Computed values

Crystal; Space group; Case; Functional; Remark; Work function Φ [eV]; experimental value
Pd₂NiAu; R-3m, rhombohedral; (11-20) surface, 9.6 Å film; DFT (r2SCAN); -; 4.68; -
TiFeCuAl; F-43m, cubic; (110) surface, 16.6 Å film; DFT (LDA); -; 4.51; -
BaPdAgZn; R3m; (11-20) surface, 11.2 Å film; OFR2; -; 3.02; -
TiTe₂; P6₃mc, hexagonal; 2D form, 1 layer; DFT (LDA); -; 5.03; TiTe2 (1T-CdI2 type, P-3m1): work function 5.5 eV ((001) face, very-low-energy electron diffraction)
TaPd₃; Pmmn, orthorhombic; (001) surface, 14.5 Å film; DFT (r2SCAN); -; 4.77; -
Ba3Ga2Ge2; Immm; (010) surface, 7.5 Å film; WC; -; 2.03; -
CuTiGe; I4/mmm, tetragonal; (100) surface, 10.8 Å film; DFT-PBEsol; -; 4.43; -
Sc₅CoAg₄; P4/mmm, tetragonal; (110) surface, 4.6 Å film; BEEF-vdW; -; 3.56; -
Ba5ZnIn2; Pbam; (010) surface, 21.2 Å film; hybrid DFT (HSE06); -; 2.09; -
SrMgAg; P4/nmm, tetragonal; (100) surface, 4.5 Å film; r²SCAN+SOC; doubtful; 2.49; -
RbK₂SnSb₃; Cm, monoclinic; (010) surface, 6.5 Å film; DFT-PBEsol; -; 3.04; -
TiWO₃; C2/m, monoclinic; (100) surface, 20.8 Å film; DFT (r2SCAN); -; 4.06; -
BaCu2Al; -; (11-20) film, about 13 Å thick (on the ordered crystal's own axes), with La for the outermost Ba; MGGAC; -; 3.92; -
Hf2NiP; P21/m; (010) surface, 7.1 Å film; MS0; -; 3.68; -
Ru₂CuO₆; P4₂/mnm, tetragonal; (100) surface, 4.5 Å film; hybrid DFT (HSE06); -; 6.86; -
Co₂PtSi₂; P4/mbm, tetragonal; (100) surface, 16.5 Å film; DFT-PBEsol; doubtful: a missing or small moment may come from starting with too little spin, or none; 4.94; -
Zr2C; R-3m; (10-11) surface, 11.3 Å film; MS0; -; 3.07; -
Sc2NiIn2Sn4; Cmmm; (110) surface, 12.4 Å film; hybrid DFT (HSE06); -; 4.05; -
AuO; C2/c, monoclinic; (001) surface, 7.7 Å film; DFT (r2SCAN); -; 5.91; -
Zr₃Nb₂N₅; C2/m, monoclinic; (100) surface, 13.8 Å film; DFT-PBEsol; -; 4.48; -
Ti₈N₃O₂; C2/m, monoclinic; (110) surface, 10.1 Å film; DFT (LDA); -; 3.09; -
Pd₂Se₃; R-3c, rhombohedral; (0001) surface, 10.9 Å film; OFR2; -; 5.16; -
Pt4Pd3; Immm; (010) surface, 7.8 Å film; r²SCAN+SOC; -; 5.43; -
BaGa2Ge2; I4/mmm; (100) surface, 13.4 Å film; HSE12s; -; 3.85; -
SnNi₂Se₃; P-3m1, trigonal; (0001) surface, 5.1 Å film; WC; doubtful; 4.12; -
HfRhSi; -; slab model of the (100) surface, about 13 Å thick, with Ti for the outermost Hf; DFT (r2SCAN); -; 3.10; -
YbCu2Si2; -; (100) film, about 8 Å thick, with Ag for the outermost Cu; DFT (r2SCAN); -; 4.34; -
C14 TiCr₂; P6₃/mmc, hexagonal; (10-10) surface, 4.2 Å film; DFT-PBEsol; -; 4.04; -
Fe₂Al; I4/mmm, tetragonal; (100) surface, 7.2 Å film; rMS-RPBEl; -; 3.77; -
LiYCu₂P₂; -; slab model of the (10-10) surface, about 14 Å thick, with Ag for the outermost Cu; DFT (r2SCAN); -; 4.31; -
YNi4Sn6; I-42m; (001) surface, 13.9 Å film; HSE12s; -; 4.60; -
SrPt₂Si; P6₂22, hexagonal; (11-20) surface, 7.2 Å film; hybrid DFT (HSE06); -; 3.69; -